Simulation summary

rVV10 gives a sheet of SnBiSbTe4 an electron affinity of 4.47 eV.
vdW-DF-C09 gives the (110) surface plane of TiV2Ir (Ama2) (t_film = 5.9 Å) a density of states within about 0.2 eV of the Fermi level of 1.345 states/eV per atom.
r2SCAN+SOC predicts that the (100) surface plane of Au8Sb (I4/mmm) (t_film = 8.9 Å) (remark: doubtful) has a density of states within about 0.2 eV of the Fermi level of 0.341 states/eV per atom.
DFT (PBEsol) predicts that a sulfur dopant on an oxygen site (4-fold site) in Mg2PdO4 (Cmmm) (6.25% S-doped) has a calculated widest gap near the Fermi level of 1.273 eV and a calculated gap between filled and empty levels of 1.273 eV.
MS-PBEl gives the (11-20) surface plane of Au2AgInSb (P3m1) (t_film = 6.4 Å) (remark: doubtful: it includes the strain energy of another functional's geometry) a surface energy of 0.56 J/m2.
RPA@r2SCAN predicts that ordered BaTe0.25Se0.75 (Im-3m) (remark: doubtful: the cell and its end members may not have kept one structure) has an energy of mixing from BaTe and BaSe in the Pm-3m structure of 26.01 meV/atom.
rev-vdW-DF2 predicts that Sb substituting for Si in Zr3GeSi (C2/m) (1 in 6) (remark: doubtful: it includes the strain energy of another functional's geometry) has a substitution energy of 0.75 eV.
PET-MAD-S 1.6 (machine-learned potential) predicts that Y6GaAs2 (P-62m) has a formation energy of -0.90 eV/atom.
r2SCAN meta-GGA gives Cs2ThCl6 (P-3m1) a lattice constant a of 7.649 Å and a lattice constant c of 6.090 Å. When Cs2ThCl6 (P-3m1) is measured, a = 7.614, c = 6.038 Å (diffraction).
DFT (PBEsol) gives As substituting for S (site 2 of 5) in Hf2Sn2S5Se3 (Pm) (1 in 10) (remark: doubtful: it includes the strain energy of another functional's geometry) a substitution energy of 2.66 eV.
HSE06 hybrid DFT predicts that K2BC3N3 (Fdd2) has a lattice constant a of 10.81 Å, a lattice constant b of 13.50 Å, a lattice constant c of 9.031 Å, a density of 1.683 g/cm³, a mean distance to the nearest neighbour of 1.587 Å and a shortest distance between two atoms of 1.171 Å. As measured, K2BC3N3 (orthorhombic) has a density of 1.749 g/cm³ (150 K, calculated from X-ray cell).
DFT-LDA gives a neutral U vacancy in UGeTe (I4/mmm) (30-atom cell, from the pure elements) (remark: doubtful: it includes the strain energy of another functional's geometry) a formation energy of 1.86 eV.
DFT (PBEsol) gives a neutral polonium vacancy defect in a sheet of RhPoBr (36-atom supercell) (remark: doubtful) an ionization energy of 4.78 eV.
DFT (PBEsol) predicts that Au2Cu8Ge (C2/m) has a formation energy of 0.03 eV/atom.
DFT-LDA gives neutral antisite lead on the tin sublattice (site 1 of 2) in PbSnSe2 (P-1) (24-atom supercell, elemental reference states) a formation energy of -0.24 eV.
PET-OMAD-S (machine-learned potential) gives In6N3PAs2 (P31m) a formation energy of 0.10 eV/atom.